Compound & Symmetry & System & Method & Remark & Result & experiment \\
\hline
Li3AgBr4 & I-42m, No. 121 & - & r²SCAN+SOC & - & electron band mass 0.39 m_0 & - \\
Ge3La2S6 & R3m, No. 160 & - & rVV10 & without LO-TO splitting & highest Γ-point phonon frequency 274 cm^-1 & - \\
Zn3S2Se & R3m, No. 160 & - & r2SCAN & - & theoretical Eg (direct) 2.120 eV & - \\
Hf4NbWAl6 & C2/m, No. 12 & - & HISS & - & theoretical bandgap energy 0.00 eV & - \\
Cs2LaBiTe4 & P2/m, No. 10 & - & vdW-DF-cx & - & theoretical Eg (direct) 1.590 eV & - \\
ordered Rb0.5K0.5ZnAs & P-3m1, No. 164 & - & LDA & - & ΔHf -0.43 eV per atom & - \\
FeCoPd2P2 & P-4m2 & - & r²SCAN-L & - & atomic volume 12.8 A^3/atom & - \\
NbSn2 & I4/mcm, No. 140 & - & vdW-DF2 & - & atomic volume 25.0 A^3/atom & NbSn2 (Fddd): volume 22.19 Å³/atom (diffraction) \\
CuGa5O8 & F-43m, No. 216 & - & PBEsol & - & second-order elastic constant C44 76.69 GPa; largest local magnetic moment (spin contribution) 0.110 Bohr magnetons; polycrystalline Poisson's ratio ν (Hill average) 0.339; longitudinal acoustic velocity (polycrystalline average) 6.543 km s⁻¹; polycrystalline shear wave velocity 3.227 km s⁻¹; Debye temperature ΘD from the average sound velocity 494.7 K & - \\
K2AgTlI4 & P2/m, No. 10 & - & rVV10 & - & atomic volume 39.6 A^3/atom & - \\
ordered K2Sn0.5Ge0.5SeTe & Pm, No. 6 & - & BEEF-vdW & - & ΔHf -0.83 eV per atom & - \\
PtAgCuAl & P42/mmc, No. 131 & - & HSE06 & - & lowest q = 0 optical phonon frequency ν_opt (minus sign if imaginary) 68.41 cm^-1 & - \\
Ca2SnSe2S & Imm2, No. 44 & +0.75% (001) biaxial strain & HSE06 & - & theoretical Eg (direct) 1.844 eV & - \\
Mg2Pd2Zn & Immm, No. 71 & - & PBEsol & - & lowest q = 0 optical phonon frequency ν_opt (minus sign if imaginary) 66.57 cm^-1 & - \\
LaRuIrP2 & I-4m2 & - & PET-OMAD-S (machine-learned potential) & - & lowest q = 0 optical phonon frequency ν_opt (minus sign if imaginary) 77.26 cm^-1 & - \\
NaCd2ScSe3S & Cm, No. 8 & - & MACE-MPA-0+D3(BJ) (machine-learned potential) & - & lowest q = 0 optical phonon frequency ν_opt (minus sign if imaginary) 38.87 cm^-1 & - \\
HfSnGe2O8 & Cm, No. 8 & - & HSE03 & - & electron band mass 0.37 m_0 & - \\
MgHfAuZn & F-43m, No. 216 & - & PBEsol & - & atomic volume 17.4 A^3/atom & - \\
SrCa2SSe2 & Immm, No. 71 & -2.4% (001) biaxial strain & PBEsol & without LO-TO splitting & highest Γ-point phonon frequency 256 cm^-1 & - \\
BaNbB4 & Cmmm, No. 65 & - & r2SCAN & - & ρ_calc 6.345 g/cm³; ⟨dNN⟩ 2.136 Å; average nearest-neighbor distance around Ba (CN = 12) 3.114 Å & - \\
ZrSn3SSe7 & P3m1, No. 156 & - & rVV10 & - & polycrystalline shear modulus in the Voigt-Reuss-Hill approximation 18.32 GPa; E_Hill 46.76 GPa; second-order elastic constant C11 98.57 GPa; second-order elastic constant C12 27.65 GPa; second-order elastic constant C13 17.18 GPa & - \\
Pd5Mg & P-62m & - & mBEEF & doubtful & density of states N(E) averaged over approximately EF ± 0.2 eV 1.186 states/eV per atom & - \\
Fe2Rh4SnPb & Cmmm, No. 65 & - & PBEsol & - & theoretical bandgap energy 0.00 eV & - \\
Na3TaS2Se2 & Fmm2, No. 42 & - & AM05 & doubtful: it includes the strain energy of another functional's geometry & ΔHf -1.00 eV per atom & - \\